O3-KCrO₂ by r2SCAN+U -> maximum magnetic moment on an individual atom 2.47 μ_B, μ0M 0.00 T, magnetic energy difference ΔE = E_other − EFM (lowest-energy other order) -3 meV per magnetic atom
tetragonal Li₅MgSe (space group P4/mmm, #123) by r2SCAN -> maximum magnetic moment on an individual atom 0.02 μ_B, μ0M 0.02 T, Fermi-level spin polarization magnitude 48 %
rhombohedral Zr₂Nb₃Al (space group R3̄m, #166) by r2SCAN -> maximum magnetic moment on an individual atom 0.31 μ_B, μ0M 0.10 T, Fermi-level spin polarization magnitude 2 %, magnetic energy difference ΔE = E_other − EFM (lowest-energy other order) 5.4 meV per magnetic atom
tetragonal Sr₂NbO₄ (space group I4/mmm, #139) by r2SCAN+rVV10 -> maximum magnetic moment on an individual atom 0.30 μ_B, magnetic energy difference ΔE = E_other − EFM (lowest-energy other order) -9 meV per magnetic atom
monoclinic Th₂CoIrSi₂ (space group Cm, #8) by r2SCAN -> maximum magnetic moment on an individual atom 0.81 μ_B, μ0M 0.00 T, Fermi-level spin polarization magnitude 0.0 %, magnetic energy difference ΔE = E_other − EFM (lowest-energy other order) -11 meV per magnetic atom
hexagonal V₂PN (space group P6₃/mmc, #194) by r2SCAN -> maximum magnetic moment on an individual atom 0.58 μ_B, μ0M 0.00 T, Fermi-level spin polarization magnitude 0.0 %, magnetic energy difference ΔE = E_other − EFM (lowest-energy other order) -6.5 meV per magnetic atom
monoclinic RbCrI₃ (space group C2/c, #15) by r2SCAN+rVV10 -> maximum magnetic moment on an individual atom 3.67 μ_B, μ0M 0.00 T, magnetic energy difference ΔE = E_other − EFM (lowest-energy other order) -10 meV per magnetic atom
PaSb (space group R-3m) by r2SCAN -> maximum magnetic moment on an individual atom 1.15 μ_B, μ0M 0.00 T, Fermi-level spin polarization magnitude 0.0 %, magnetic energy difference ΔE = E_other − EFM (lowest-energy other order) -127 meV per magnetic atom
tetragonal LaFeN₂ (space group I4̄2d, #122) by r2SCAN -> maximum magnetic moment on an individual atom 3.22 μ_B, μ0M 0.00 T, magnetic energy difference ΔE = E_other − EFM (lowest-energy other order) -491.2 meV per magnetic atom
orthorhombic ZrCrB₄ (space group Cmmm, #65) by r2SCAN -> maximum magnetic moment on an individual atom 1.30 μ_B, μ0M 0.00 T, Fermi-level spin polarization magnitude 0.0 %, magnetic energy difference ΔE = E_other − EFM (lowest-energy other order) -27 meV per magnetic atom
monoclinic ZnFe₇O₈ (space group P2/c, #13) by r2SCAN+U -> maximum magnetic moment on an individual atom 3.44 μ_B, μ0M 0.29 T, magnetic energy difference ΔE = E_other − EFM (lowest-energy other order) -22 meV per magnetic atom
cubic MnGa₄ (space group Im3̄m, #229) by r2SCAN -> maximum magnetic moment on an individual atom 1.90 μ_B, μ0M 0.00 T, Fermi-level spin polarization magnitude 0.0 %, magnetic energy difference ΔE = E_other − EFM (lowest-energy other order) -148 meV per magnetic atom; vs experiment: ordered moment 0.8 μB (cubic PtHg4 type, for Mn, 1.5 K, neutron powder diffraction)
CsCl-type LaHg by r2SCAN -> maximum magnetic moment on an individual atom 0.19 μ_B, μ0M 0.08 T, Fermi-level spin polarization magnitude 41 %, magnetic energy difference ΔE = E_other − EFM (lowest-energy other order) 18 meV per magnetic atom
orthorhombic LaCoGe₂ (space group Cmcm, #63) by r2SCAN -> maximum magnetic moment on an individual atom 1.06 μ_B, μ0M 0.00 T, Fermi-level spin polarization magnitude 0.0 %, magnetic energy difference ΔE = E_other − EFM (lowest-energy other order) -37 meV per magnetic atom
cubic VMnCo₂ (space group Fm3̄m, #225) by r2SCAN -> maximum magnetic moment on an individual atom 3.36 μ_B, μ0M 1.45 T, Fermi-level spin polarization magnitude 74 %, magnetic energy difference ΔE = E_other − EFM (lowest-energy other order) 110 meV per magnetic atom
hexagonal LiWN₂ (space group P6₃/mmc, #194) by r2SCAN -> maximum magnetic moment on an individual atom 0.16 μ_B, μ0M 0.15 T, Fermi-level spin polarization magnitude 51 %, magnetic energy difference ΔE = E_other − EFM (lowest-energy other order) 8 meV per magnetic atom
cubic NpTc₃C (space group Pm3̄m, #221) by r2SCAN -> maximum magnetic moment on an individual atom 2.55 μ_B, μ0M 0.19 T, Fermi-level spin polarization magnitude 39 %, magnetic energy difference ΔE = E_other − EFM (lowest-energy other order) 161.2 meV per magnetic atom
tetragonal Lu₂IrPd (space group P4/mmm, #123) by r2SCAN (remark: the magnetic order is undecided) -> maximum magnetic moment on an individual atom 0.20 μ_B, μ0M 0.00 T, Fermi-level spin polarization magnitude 0.0 %, magnetic energy difference ΔE = E_other − EFM (lowest-energy other order) -1 meV per magnetic atom
NaMnCrBr6 (space group P312) by r2SCAN+U+rVV10 -> maximum magnetic moment on an individual atom 4.56 μ_B, μ0M 0.40 T, magnetic energy difference ΔE = E_other − EFM (lowest-energy other order) 12 meV per magnetic atom
hexagonal TcMnAs (space group P6̄2m, #189) by r2SCAN -> maximum magnetic moment on an individual atom 3.83 μ_B, μ0M 1.02 T, Fermi-level spin polarization magnitude 75 %, magnetic energy difference ΔE = E_other − EFM (lowest-energy other order) 49 meV per magnetic atom
hexagonal YHg₂ (space group P6/mmm, #191) by r2SCAN+rVV10 -> maximum magnetic moment on an individual atom 0.14 μ_B, μ0M 0.04 T, Fermi-level spin polarization magnitude 31 %, magnetic energy difference ΔE = E_other − EFM (lowest-energy other order) 11 meV per magnetic atom
monoclinic MnPS₃ (space group C2/m, #12) by r2SCAN+rVV10 -> maximum magnetic moment on an individual atom 4.33 μ_B, μ0M 0.00 T, magnetic energy difference ΔE = E_other − EFM (lowest-energy other order) -59 meV per magnetic atom; vs experiment: ordered moment 4.43 μB (monoclinic layered, antiferromagnetic, for Mn, neutron powder diffraction)
antiperovskite Ce₃AlN by r2SCAN+rVV10 -> maximum magnetic moment on an individual atom 0.72 μ_B, μ0M 0.25 T, Fermi-level spin polarization magnitude 52 %, magnetic energy difference ΔE = E_other − EFM (lowest-energy other order) 5 meV per magnetic atom
monoclinic CrS₂ (space group C2/m, #12) by r2SCAN+rVV10 -> maximum magnetic moment on an individual atom 2.76 μ_B, μ0M 0.00 T, magnetic energy difference ΔE = E_other − EFM (lowest-energy other order) -10.1 meV per magnetic atom
LuFe2Ge2 (space group I4/mmm) by r2SCAN -> maximum magnetic moment on an individual atom 2.74 μ_B, μ0M 0.76 T, Fermi-level spin polarization magnitude 4 %, magnetic energy difference ΔE = E_other − EFM (lowest-energy other order) 38 meV per magnetic atom
LiCu5Be(BF4)F12 (space group P-1) by r2SCAN+rVV10 -> maximum magnetic moment on an individual atom 0.76 μ_B, μ0M 0.00 T, magnetic energy difference ΔE = E_other − EFM (lowest-energy other order) -20 meV per magnetic atom
tetragonal Ca₃Sc₅Al₄ (space group P4/mmm, #123) by r2SCAN -> maximum magnetic moment on an individual atom 0.07 μ_B, μ0M 0.03 T, Fermi-level spin polarization magnitude 2 %, magnetic energy difference ΔE = E_other − EFM (lowest-energy other order) 7 meV per magnetic atom
rhombohedral Ca₂NiFeO₆ (space group R3̄, #148) by r2SCAN+U -> maximum magnetic moment on an individual atom 3.22 μ_B, μ0M 0.45 T, Fermi-level spin polarization magnitude 100 %, magnetic energy difference ΔE = E_other − EFM (lowest-energy other order) 60 meV per magnetic atom
LiRh2Sb (space group P63/mmc) by r2SCAN (remark: the magnetic order is undecided) -> maximum magnetic moment on an individual atom 0.33 μ_B, μ0M 0.13 T, Fermi-level spin polarization magnitude 36 %, magnetic energy difference ΔE = E_other − EFM (lowest-energy other order) 4 meV per magnetic atom
monoclinic LaFeBeB (space group Pc, #7) by r2SCAN+rVV10 -> maximum magnetic moment on an individual atom 2.12 μ_B, μ0M 0.00 T, Fermi-level spin polarization magnitude 0.0 %, magnetic energy difference ΔE = E_other − EFM (lowest-energy other order) -114 meV per magnetic atom
cubic LiFeSb (space group F4̄3m, #216) by r2SCAN -> maximum magnetic moment on an individual atom 3.00 μ_B, μ0M 0.00 T, Fermi-level spin polarization magnitude 0.0 %, magnetic energy difference ΔE = E_other − EFM (lowest-energy other order) -169.3 meV per magnetic atom
orthorhombic LaVMnB₆ (space group Imm2, #44) by r2SCAN -> maximum magnetic moment on an individual atom 2.33 μ_B, μ0M 0.35 T, Fermi-level spin polarization magnitude 5 %, magnetic energy difference ΔE = E_other − EFM (lowest-energy other order) 35.2 meV per magnetic atom